Calculated properties

Within r2SCAN+D3(BJ), ZrMoS3Te in P3m1 (at 4 GPa) is found to have a magnetization M of 0.13 μ_B/atom.
Within LDA, LaMn₂Ge₂ in Fmmm is found to have a magnetization M of 0.93 μ_B/atom. Measurements on LaMn2Ge2 (I4/mmm) find a saturation moment per atom of 0.624 μB (single crystal, 10 K, SQUID magnetometry).
FeCo₂Sb in I4/mmm (biaxially strained by -1.5% in the (001) plane) was studied in PBEsol, where its magnetization M equals 1.08 μ_B/atom.
L12 CrPd3 in Pm-3m was studied in WC, where its magnetization M equals 0.00 μ_B/atom.
FeGe₂ in I4/mcm (at p = 6 GPa) was studied in PBEsol+SOC, where its magnetization M equals 0.36 μ_B/atom.
Within MS-B86bl, NiWF₆ in R3̄ is found to have a magnetization M of 0.23 μ_B/atom.
Within r²SCAN, HfRh₂Fe in P4/mmm (remark: not the ground state) is found to have a magnetization M of 0.95 μ_B/atom.
Within PBEsol, Mn2OSe in I-42d (on the lattice of Cd2OSe) is found to have a magnetization M of 2.50 μ_B/atom.
Within r2SCAN+rVV10, paramontroseite VO₂ (biaxially strained by +2.4% in the (010) plane) is found to have a magnetization M of 0.33 μ_B/atom.
Within PBEsol, TaVTi₄Ga₂ in I4/mmm (biaxially strained by +1% in the (001) plane) is found to have a magnetization M of 0.18 μ_B/atom.
Within r²SCAN, CaNi₄O₈ in R3̄m (-1% strain applied along the [0001] axis) is found to have a magnetization M of 0.15 μ_B/atom.
Within PBEsol, CrPt2Ni2 in C2/m (on the lattice of WPt2Ni2) is found to have a magnetization M of 0.13 μ_B/atom.
Within HSE06, Cs₂RuClBr₅ in I4mm is found to have a magnetization M of 0.22 μ_B/atom.
Within PBEsol+SOC, OsAlO₄ in P2₁/c is found to have a magnetization M of 0.07 μ_B/atom.
Li₂CrOF₅ in Cm was studied in vdW-DF2, where its magnetization M equals 0.11 μ_B/atom.
ZrMnPt in P4/nmm was studied in HSE06 (remark: not the ground state), where its magnetization M equals 1.59 μ_B/atom.
Ni3Pb in Pm-3m (on the lattice of Pt3Pb) was studied in r2SCAN+SOC, where its magnetization M equals 0.43 μ_B/atom.
Within HSE06+D3(BJ), MoVS₃Te in P3m1 is found to have a magnetization M of 0.17 μ_B/atom.
CrSeTe in P3m1 was studied in r2SCAN+rVV10, where its magnetization M equals 0.82 μ_B/atom.
Within r²SCAN, Fe₃Cd in Cmmm (remark: doubtful: a reported test of magnetic order or of stability may not show what is said of it) is found to have a magnetization M of 2.03 μ_B/atom.
Within LDA, K₂VBr₃F in Immm (remark: not the ground state) is found to have a magnetization M of 0.43 μ_B/atom.
Within SCAN+rVV10, SrRuNiO₆ in P312 is found to have a magnetization M of 0.22 μ_B/atom.
Within r²SCAN, Sc₂MnAuC in P4/mmm (at p = 2 GPa) (remark: not the ground state) is found to have a magnetization M of 0.62 μ_B/atom.
Co₃Cu in P4/mmm was studied in MS2, where its magnetization M equals 1.27 μ_B/atom.